HSE06 hybrid DFT run on monoclinic PbLaBi3Nb2O11Te [P21, #4] finished: calculated direct gap Eg^dir = 1.66 eV
HSE06 hybrid DFT run on Tl2SiTe3 [P-1] finished: calculated direct gap Eg^dir = 1.26 eV
HSE06 hybrid DFT run on rhombohedral ScBN2 [R-3m, #166] finished: calculated direct gap Eg^dir = 4.28 eV, crystallographic density Dx = 2.97 g/cc, energy relative to the most stable decomposition products = 251 meV atom⁻¹
HSE06 hybrid DFT run on tetragonal GdYO2Te [I4mm, #107] finished: calculated direct gap Eg^dir = 2.20 eV
r2SCAN meta-GGA run on trigonal LiCaMgAsTe [P3m1, #156] finished: calculated direct gap Eg^dir = 2.47 eV
HSE06 hybrid DFT run on monoclinic ZrW2O8 [C2/c, #15] finished: calculated direct gap Eg^dir = 4.61 eV; vs lab value: ZrW2O8 (P213): band gap 4.0 eV (powder)
r²SCAN+U run on orthorhombic TiV2O4 [Pnma, #62] finished: calculated direct gap Eg^dir = 1.37 eV
HSE06 hybrid DFT run on rhombohedral CO2 [R-3m, #166] finished: calculated direct gap Eg^dir = 9.10 eV
HSE06 hybrid DFT run on hexagonal TlAu3Ga2O6 [P63/mcm, #193] finished: calculated direct gap Eg^dir = 0.49 eV, calculated band gap with SOC = 0.27 eV
HSE06 hybrid DFT run on Cs4CaMg2Br4Cl6 [Cmce] finished: calculated direct gap Eg^dir = 5.51 eV, calculated band gap with SOC = 5.38 eV
HSE06 hybrid DFT run on orthorhombic AlNbO3 [Pca21, #29] finished: calculated direct gap Eg^dir = 2.24 eV
HSE06 hybrid DFT run on orthorhombic ordered AgIn0.5Al0.5Te2 [P2221, #17] finished: calculated direct gap Eg^dir = 1.44 eV
HSE06 hybrid DFT run on BaCu2SiTe4 [P3121] finished: calculated direct gap Eg^dir = 1.93 eV
HSE06 hybrid DFT run on (NH4)3Pb3BiTe4F4 [R3m] finished: calculated direct gap Eg^dir = 1.49 eV
HSE06 hybrid DFT run on Lu2Sn2O7 [Fd-3m] finished: calculated direct gap Eg^dir = 4.46 eV, calculated band gap with SOC = 4.44 eV, crystallographic density Dx = 8.50 g/cc, energy relative to the most stable decomposition products = -21 meV atom⁻¹
HSE06 hybrid DFT run on orthorhombic Cu3NiPd2O6 [Pmmm, #47] finished: calculated direct gap Eg^dir = 1.26 eV
r²SCANh run on monoclinic Cs2AgIn3Te6 [C2/c, #15] finished: calculated direct gap Eg^dir = 2.02 eV, calculated band gap with SOC = 1.78 eV, crystallographic density Dx = 5.03 g/cc, energy relative to the most stable decomposition products = -5 meV atom⁻¹
HSE06 hybrid DFT run on orthorhombic LiMgIn3P4 [I222, #23] finished: calculated direct gap Eg^dir = 1.77 eV
HSE06 hybrid DFT run on CF4 [I-43m] finished: calculated direct gap Eg^dir = 12.37 eV
HSE06 hybrid DFT run on orthorhombic Ga3SbP2 [Imm2, #44] finished: calculated direct gap Eg^dir = 1.43 eV, calculated band gap with SOC = 1.35 eV, crystallographic density Dx = 4.74 g/cc, energy relative to the most stable decomposition products = 47 meV atom⁻¹; vs lab value: Ga3SbP2 (alloy, F-43m): band gap 1.65 eV (film), band gap 1.7 eV (film, spectroscopic ellipsometry)
r²SCANh run on GeNb2O6 [Cc] finished: calculated direct gap Eg^dir = 2.74 eV, calculated band gap with SOC = 2.68 eV, crystallographic density Dx = 5.18 g/cc, energy relative to the most stable decomposition products = 23 meV atom⁻¹
HSE06 hybrid DFT run on monoclinic SiO2 [Cc, #9] finished: calculated direct gap Eg^dir = 7.50 eV; vs lab value: SiO2 (P42/mnm): optical gap 8.75 eV (single crystal, 290 K, optical absorption threshold)
HSE06 hybrid DFT run on Sn6SiO8 [F-43m] finished: calculated direct gap Eg^dir = 2.56 eV
HSE06 hybrid DFT run on monoclinic VSbO4 [P21/m, #11] finished: calculated direct gap Eg^dir = 3.40 eV, calculated band gap with SOC = 3.11 eV